DFT results

In the lab, Nb3Ir (Pm-3n) shows a volume of 16.89 Å³/atom (diffraction). At the r²SCAN+rVV10 level, A15 Nb3Ir shows a volume of 16.9 Å³ per atom.
At the vdW-DF3-opt2 level, the cesium indium chloride CsInCl3 (I4/m) shows a lattice constant a of 16.870 Å and a lattice constant c of 10.994 Å.
In experiments on AgI (P63mc), the shear modulus is 4.39 GPa (wurtzite, 298 K, Hill average of measured single-crystal constants, ultrasonic pulse), the Young's modulus is 12 GPa (β), the Poisson's ratio is 0.4 (β), the C11 is 29.3 GPa (295 K), the C12 is 21.3 GPa (295 K) and the C13 is 19.6 GPa (wurtzite, 298 K). According to DFT-LDA, beta-AgI (P63mc) has an isotropic shear modulus of 7.12 GPa, an isotropic Young's modulus of 20.2 GPa, an isotropic Poisson's ratio of 0.418, an elastic constant C11 of 50.8 GPa, an elastic constant C12 of 37.1 GPa and an elastic constant C13 of 34.1 GPa.
In the lab, LaRu2 (Fd-3m) shows a = 7.763 Å (diffraction). At the optB88-vdW level, C15 LaRu2 shows a lattice constant a of 7.710 Å.
Measurements on C (Fd-3m) find a band gap of 5.48 eV (diamond, 0 K). At the HSE06 hybrid DFT level, diamond (carbon) (on the r2SCAN structure) shows a computed band gap of 5.30 eV.
At the MS2 level, AlB2-type holmium diboride shows a formation energy of -0.61 eV per atom.
Measurements on TaMn2 (P63/mmc) find a = 4.86, c = 7.94 Å (MgZn2 type (C14)). At the r2SCAN meta-GGA level, the Ta-Mn compound TaMn2 (P63/mmc) shows a lattice constant a of 4.971 Å and a lattice constant c of 7.986 Å.
Experimentally, Sn2Ta2O7 (Fd-3m) has a = 10.48 Å (pyrochlore). According to B3LYP, pyrochlore Sn2Ta2O7 has a lattice constant a of 10.723 Å.
According to revPBE, Heusler Ni2VGa has a formation energy of -0.28 eV per atom.
As measured, Sb (R-3m) has a volume of 29.99 Å³/atom (78 K, diffraction). At the vdW-DF3-opt2 level, rhombohedral Sb (R-3m) shows a volume of 31.1 Å³ per atom.
In experiments on ZnAs2 (P21/c), the band gap is 0.92 eV. According to HSE06 hybrid DFT, ZnAs2 (P21/c) has a computed least direct gap of 0.92 eV.
In the lab, Zn3P2 (P42/nmc) shows a = 8.097, c = 11.45 Å (tetragonal). At the rVV10 level, alpha-trizinc diphosphide shows a lattice constant a of 8.174 Å and a lattice constant c of 11.543 Å.
At the revPBE level, anosovite-type tritantalum pentanitride shows a highest phonon at Γ with LO-TO splitting of 907 cm⁻¹.
Experimentally, Ca(OH)2 (P-3m1) has a highest zone-centre phonon of 3620 cm⁻¹ (Raman spectroscopy). According to revTPSS, Ca(OH)2 (hydrated lime) (P-3m1) (remark: without LO-TO splitting) has a highest zone-center phonon of 3668 cm⁻¹.
According to r²SCAN+U, infinite-layer LaNiO2 has a spin moment of Ni of 1.07 μB.
When Fe4O5 (Cmcm) is measured, the volume is 9.94 Å³/atom (diffraction). At the PBE+U level, the iron oxide Fe4O5 (Cmcm) shows a volume of 10.4 Å³ per atom.